Calculated properties

self-consistent phonons (a learned potential corrected by PBEsol, on DFT's structure as the potential relaxed it when warm) run on AcCl3 (P63/m, No. 176), temperature: 300 finished: SCPH static-limit frequency of the lowest superlattice phonon at 300 K with a potential corrected to the PBEsol level = 24 cm⁻¹, static frequency ω of the lowest-lying unit-cell-doubling phonon at T = 300 K by SCPH on a PBEsol-corrected potential = 24 cm⁻¹, lowest optical phonon frequency at Γ in the static limit at 300 K from SCPH with a PBEsol-corrected interatomic potential = 63 cm⁻¹, anharmonicity measure σ^A at 300 K (SCPH, structure relaxed with a PBEsol-corrected MLIP) = 0.28, V_atom (300 K, SCPH, PBEsol-corrected machine-learned force field) = 28.57 Å³ per atom, vibrational free energy at 300 K (SCPH, PBEsol-corrected ML potential) = -33.7 meV/atom [experiment: volume = 28.74 Å³/atom (diffraction)]
self-consistent phonons (a learned potential corrected by PBEsol, on DFT's structure as the potential relaxed it when warm) run on RhZn2 (I4/mmm, No. 139), temperature: 300 finished: SCPH static-limit frequency of the lowest superlattice phonon at 300 K with a potential corrected to the PBEsol level = 16 cm⁻¹, static frequency ω of the lowest-lying unit-cell-doubling phonon at T = 300 K by SCPH on a PBEsol-corrected potential = 49 cm⁻¹, lowest optical phonon frequency at Γ in the static limit at 300 K from SCPH with a PBEsol-corrected interatomic potential = 178 cm⁻¹, anharmonicity score σ^A at T = 300 K from SCPH using an ML potential corrected to PBEsol = 0.24, V_atom (300 K, SCPH, PBEsol-corrected machine-learned force field) = 13.46 Å³ per atom, vibrational free energy at 300 K (SCPH, PBEsol-corrected ML potential) = -26.7 meV/atom
self-consistent phonons (a learned potential corrected by PBEsol, on DFT's structure as the potential relaxed it when warm) run on Ag2BaSiTe4 (I-42m, No. 121), temperature: 300 finished: SCPH static-limit frequency of the lowest superlattice phonon at 300 K with a potential corrected to the PBEsol level = -16 cm⁻¹, static frequency ω of the lowest-lying unit-cell-doubling phonon at T = 300 K by SCPH on a PBEsol-corrected potential = 12 cm⁻¹, lowest optical phonon frequency at Γ in the static limit at 300 K from SCPH with a PBEsol-corrected interatomic potential = -16 cm⁻¹, anharmonicity measure σ^A at 300 K (SCPH, structure relaxed with a PBEsol-corrected MLIP) = 0.40, V_atom (300 K, SCPH, PBEsol-corrected machine-learned force field) = 30.91 Å³ per atom
self-consistent phonons (a learned potential corrected by PBEsol, on DFT's structure as the potential relaxed it when warm) run on RhBe3 (P63/mmc, No. 194), temperature: 300 finished: SCPH static-limit frequency of the lowest superlattice phonon at 300 K with a potential corrected to the PBEsol level = 29 cm⁻¹, static frequency ω of the lowest-lying unit-cell-doubling phonon at T = 300 K by SCPH on a PBEsol-corrected potential = 43 cm⁻¹, lowest optical phonon frequency at Γ in the static limit at 300 K from SCPH with a PBEsol-corrected interatomic potential = 29 cm⁻¹, anharmonicity score σ^A at T = 300 K from SCPH using an ML potential corrected to PBEsol = 0.23, V_atom (300 K, SCPH, PBEsol-corrected machine-learned force field) = 9.38 Å³ per atom, vibrational free energy at 300 K (SCPH, PBEsol-corrected ML potential) = 47.7 meV/atom
self-consistent phonons (a learned potential corrected by PBEsol, on DFT's structure as the potential relaxed it when warm) run on Cs2SeF6 (Fm-3m, No. 225), temperature: 300 finished: SCPH static-limit frequency of the lowest superlattice phonon at 300 K with a potential corrected to the PBEsol level = 19 cm⁻¹, static frequency ω of the lowest-lying unit-cell-doubling phonon at T = 300 K by SCPH on a PBEsol-corrected potential = 23 cm⁻¹, lowest optical phonon frequency at Γ in the static limit at 300 K from SCPH with a PBEsol-corrected interatomic potential = 45 cm⁻¹, anharmonicity measure σ^A at 300 K (SCPH, structure relaxed with a PBEsol-corrected MLIP) = 0.35, V_atom (300 K, SCPH, PBEsol-corrected machine-learned force field) = 22.17 Å³ per atom, vibrational free energy at 300 K (SCPH, PBEsol-corrected ML potential) = -35.5 meV/atom
self-consistent phonons (a learned potential corrected by PBEsol, on DFT's structure as the potential relaxed it when warm) run on Zr2O2SeS (P4mm, No. 99), temperature: 300 finished: SCPH static-limit frequency of the lowest superlattice phonon at 300 K with a potential corrected to the PBEsol level = 80 cm⁻¹, static frequency ω of the lowest-lying unit-cell-doubling phonon at T = 300 K by SCPH on a PBEsol-corrected potential = 80 cm⁻¹, lowest optical phonon frequency at Γ in the static limit at 300 K from SCPH with a PBEsol-corrected interatomic potential = 144 cm⁻¹, lowest static ω_opt(Γ) if that mode is polar (SCPH, 300 K, PBEsol-corrected potential) = 144 cm⁻¹, anharmonicity score σ^A at T = 300 K from SCPH using an ML potential corrected to PBEsol = 0.18, V_atom (300 K, SCPH, PBEsol-corrected machine-learned force field) = 14.17 Å³ per atom